Simulation summary

According to HSE06, Y3Co2Ga (space group P4/mmm) (-2.25% biaxial strain in the (001) plane, other dimensions held) (remark: doubtful) has a magnetic moment of 0.23 μB per atom.

According to HSE06, Sr2GeSe4 (space group Ama2) (-2.25% biaxial strain in the (001) plane) has a calculated smallest direct gap of 2.596 eV. Experiment gives unstrained Sr2GeSe4 (Ama2) a band gap of 2.0 eV (optical).